DFT results

Compound	Space group	System	Theory	Mean atomic volume [A^3/atom]	experiment
Cu2HgPbS2Te2	Fmm2	-	r²SCAN	26.5	-
CuAgBi₂O₄	C2/m, #12	-	PBEsol	17.2	-
TiPtSi	P6₃mc, #186	-	PBEsol	15.0	-
BaPdGe₃	I4mm, #107	uniaxial [110] strain of -3%	PBEsol	20.9	-
Ca₃Sn₂PbSe₆	C2/m, #12	-	rev-vdW-DF2	27.7	-
Mo₂Ag₂Cu	I4mm, #107	uniaxial [001] strain of +2.4%	vdW-DF-cx	15.2	-
Cs₂CaH₂F₂	I4/mmm, #139	P = 4 GPa	r²SCAN+D3(BJ)	19.8	-
Ti₃Cu₄	I4/mmm, #139	+2% equibiaxial strain in (001)	HSE06	14.2	unstrained Ti3Cu4 (I4/mmm): volume = 13.86 Å³/atom (diffraction)
Ag₂O	Imma, #74	-	PBEsol	15.9	Ag2O (Pn-3m): volume = 17.50 Å³/atom (diffraction)
TiSnO₄	Cmmm, #65	-	PBE0	11.2	-
Ti2SSe3	Pm	-3% uniaxial strain along [100]	BEEF-vdW	22.5	-
ScInN2	I41/amd	at 7.5 GPa	PBEsol	11.5	-
ScRhPt2	P4/mmm	-2% uniaxial strain along [100]	HISS	15.0	-
wurtzite ZnSe	-	-4.5% equibiaxial strain in (101̄0)	PBEsol	21.3	unstrained ZnSe (P63mc): volume = 22.39 Å³/atom (diffraction)
Ge₂N₂O	Cc, #9	-	MACE-MPA-0 (machine-learned potential)	13.6	Ge2N2O (Cmc21): volume = 13.68 Å³/atom (diffraction)
K2MoCl4Br2	I4/mmm	-	HISS	29.4	-